Simulation summary

Calculations on Nb2MnRh3 in Cmmm with r2SCAN yield an avg. Bader vol. (Nb) of 13.2 Å^3, an avg. Bader vol. (Mn) of 11.3 Å^3 and an avg. Bader vol. (Rh) of 17.5 Å^3.
Calculations on Zr4SnN2S in #187 with r2SCAN yield an unscreened Drude plasma energy of 5.01 eV, a lowest principal unscreened plasma frequency of 3.04 eV, a position of the lowest plasmon resonance of 16.88 eV, a plasmonic figure of merit −ε′/ε″ at 633 nm of 0.07, a fraction of incident sunlight absorbed by an opaque specimen of 39 % and a luminous transmittance of a 10 nm thick film of 26 %.
Calculations on KCrTeO6 in P312 with r2SCAN yield a net magnetization of 0.00 μB/atom.
With r2SCAN, we obtain for Y2Pt4ZnAl3 in #115 a reflection dip wavelength λ_dip of 420 nm and a R_min at the reflectivity dip of 34 %.
Calculations on ludwigite-type Ni2CoO2(BO3) with r2SCAN+U yield a per-atom electron population of the occupied Ni(3d) states of 8.2, a band center ε_3d − E_VBM of occupied Ni states of -2.96 eV, a per-atom electron population of the occupied Co(3d) states of 7.1, a band center ε_3d − E_VBM of occupied Co states of -2.82 eV, a per-atom electron population of the occupied B(2p) states of 1.0 and a band center ε_2p − E_VBM of occupied B states of -6.07 eV.
With r2SCAN, we obtain for IrZn4 in Im-3m an interband contribution to ε2 at 0.5 eV of 27, an interband contribution to ε2 at 0.75 eV of 19, an interband contribution to ε2 at 1 eV of 12, an interband contribution to ε2 at 1.25 eV of 8.8, an interband contribution to ε2 at 1.5 eV of 8.9 and an interband contribution to ε2 at 2 eV of 13.
With r2SCAN, we obtain for Ca3Au3Ge in #12 a Fermi-level DOS projected onto Ca 3d orbitals (per eV per Ca atom) of 0.35, a Fermi-level DOS projected onto Au 5d orbitals (per eV per Au atom) of 0.070, a Fermi-level DOS projected onto Ge 4s orbitals (per eV per Ge atom) of 0.031 and a Fermi-level DOS projected onto Ge 4p orbitals (per eV per Ge atom) of 0.75.
Calculations on LiAgOsBr6 in #163 with r2SCAN+rVV10 yield a DOS effective mass md* of the conduction band of 5.3 m₀, a conduction-band effective DOS at room temperature of 3.1e+20 per cm³, an energy distance to the next-lowest conduction band with the same spin orientation of 0.02 eV, a hole effective mass mp* of 3.5 m₀, a mh* (DOS) of 3.4 m₀ and a VB effective density of states at room temperature of 1.6e+20 per cm³.
Calculations on Sc6Sn2O in #164 with r2SCAN yield a computed VBM–CBM gap of 0.00 eV.
Calculations on Cu2Fe3PdO8 in #166 with r2SCAN+U yield a G of 59.0 GPa, a Young modulus of 159 GPa, a Poisson's ratio (μ) of 0.35, a ρ of 5.80 g/cm³, a K of 173 GPa and a universal elastic anisotropy (AU) of 0.20.
With r2SCAN+rVV10, we obtain for SrSn5Br12 in #12 a per-atom electron population of the occupied Sn(5s) states of 2.0, a band center ε_5s − E_VBM of occupied Sn states of -4.93 eV, a per-atom electron population of the occupied Sn(5p) states of 1.4, a per-atom electron population of the occupied Br(4p) states of 5.4 and a band center ε_4p − E_VBM of occupied Br states of -2.33 eV.
Calculations on antiperovskite Nd3PbN in #221 with r2SCAN+rVV10 yield a ΔHf of -1.08 eV atom⁻¹.
With r2SCAN, we obtain for VMo7 in P4/mmm a Drude plasma frequency of 7.04 eV, a square root of the mean-square Fermi velocity of 7.58 ×10⁵ m/s, a product of resistivity and mean free path of 8.19 ×10⁻¹⁶ Ω m², a lowest Drude plasma frequency of 6.94 eV, a ħω_p (max) of 7.09 eV and a ρλ along the most favorable axis of 8.08 ×10⁻¹⁶ Ω m².
With r2SCAN+rVV10, we obtain for SrAgSeBr in #166 a per-atom electron population of the occupied Ag(4d) states of 9.9, a band center ε_4d − E_VBM of occupied Ag states of -3.17 eV, a per-atom electron population of the occupied Se(4p) states of 5.2, a band center ε_4p − E_VBM of occupied Se states of -2.18 eV, a per-atom electron population of the occupied Br(4p) states of 5.7 and a band center ε_4p − E_VBM of occupied Br states of -2.59 eV.
With r2SCAN, we obtain for ScPdAuSn in #216 a N(EF) of 0.37 per eV per atom.
With r2SCAN, we obtain for Sr7Cu44As23 in Fm-3m a V/N of 15.6 Å3/atom. As measured, Sr7Cu44As23 (Fm-3m) has a volume of 15.87 Å³/atom (295 K, diffraction).
Calculations on CrCl3·6H2O in C2/c with r2SCAN+U+rVV10 yield a mean atoms-in-molecules (AIM) charge on Cr of 1.85 e, a mean atoms-in-molecules (AIM) charge on O of -1.25 e, a mean atoms-in-molecules (AIM) charge on H of 0.64 e and a mean atoms-in-molecules (AIM) charge on Cl of -0.69 e.
Calculations on AuCl in #141 with r2SCAN shifted to the HSE06 gap with spin–orbit coupling yield a refractive index at 589 nm (E ⊥ c) of 2.56 and a c-axis refractive index at 589 nm of 2.70.
Calculations on C14H20Cl2N4O4 in P-1 with r2SCAN+rVV10 yield an effective mass of holes at 14° to the ac-plane normal of 6.6 m₀ and an effective hole mass 16° away from the [1−1−1] direction of 26 m₀.
Calculations on K3TlF6 in #14 with r2SCAN yield an avg. Bader vol. (K) of 19.9 Å^3, an avg. Bader vol. (Tl) of 15.1 Å^3 and an avg. Bader vol. (F) of 17.9 Å^3.
With r2SCAN, we obtain for LaCrIrO6 in #163 a Néel temperature of 278 K, a magnetic transition temperature (MFA) of 673 K, a Curie-Weiss temperature θCW of -793 K, a spin wave (SW) bandwidth WSW of 155 meV, a highest magnon speed of 45 km s⁻¹ and a min. magnon speed of 6.7 km s⁻¹.
Calculations on TcICl3 in #9 with r2SCAN+rVV10 yield a hole eff. mass (11° from a) of 3.1 m₀, a hole effective mass along the b axis of 6.2 m₀ and a hole effective mass at 11° from the normal to the ab plane of 9.6 m₀.
Calculations on YbCu4Cd in #216 with r2SCAN yield an incompressibility of 105 GPa.
With HSE06, we obtain for Ru2HfSi in Fm-3m a computed VBM–CBM gap of 0.84 eV.